DFT results

When BiBr3 (P6322) (-3% biaxial strain in the (0001) plane) is calculated with HSE06@PBE, the computed direct gap E_g,dir is 2.890 eV.

We ran LAK on rhombohedral BiCuNF (R3m, #160) and found that its computed direct gap E_g,dir is 0.170 eV.

We ran GGA-PBE on TaNbO5 (Cm) and found that its computed direct gap E_g,dir is 2.876 eV.

When trigonal ordered AlSb0.25As0.75 (P3m1, #156) (at the lattice parameters of Ga4SbAs3) is calculated with RPBE+D3, the computed direct gap E_g,dir is 0.644 eV.

When tetragonal Hf2ZrPb3O9 (P4/mmm, #123) (pressure: 5 GPa) is calculated with HSE06@PBE, the computed direct gap E_g,dir is 3.489 eV.

We ran rev-vdW-DF2 on orthorhombic AlB3N4 (Imm2, #44) and found that its computed direct gap E_g,dir is 2.875 eV.

We ran GW (G0W0@PBE) on tetragonal PbTiO3 (P4mm) (at 4 GPa) and found that its computed direct gap E_g,dir is 3.776 eV.

When B1 MgS is calculated with PBEsol+D3(BJ)-ATM, the computed direct gap E_g,dir is 3.944 eV.

When orthorhombic PbTlCl2Br (Pmma, #51) (pressure: 6 GPa) is calculated with HSE06@PBE, the computed direct gap E_g,dir is 2.341 eV.

We ran HSE06@PBE on KLiNb2O6 (C2) (+0.8% biaxial strain in the (001) plane) and found that its computed direct gap E_g,dir is 5.625 eV.

When rhombohedral ZnGaInO4 (R3m, #160) is calculated with HSEsol, the computed direct gap E_g,dir is 2.897 eV. In the lab, ZnGaInO4 (R-3m) shows a band gap of 3.27 eV (powder, optical gap).

When cubic ordered In0.75Al0.25N (P-43m, #215) is calculated with HSE06@PBE, the computed direct gap E_g,dir is 1.334 eV.

We ran LAK on orthorhombic PbCaPBr (Pmm2, #25) and found that its computed direct gap E_g,dir is 1.106 eV.

When trigonal ordered GaTe0.25Se0.75 (P3m1, #156) (+1% isotropic strain within the (0001) plane) is calculated with GW (G0W0@PBE), the computed direct gap E_g,dir is 0.875 eV.

When orthorhombic Au4Li12SO11 (Amm2, #38) is calculated with PBE+D3(BJ), the computed direct gap E_g,dir is 1.594 eV.

We ran PBE+D3 on tetragonal ordered Ge2.5Si0.5N4 (I-4, #82) (+3% isotropic strain within the (001) plane) and found that its computed direct gap E_g,dir is 1.648 eV.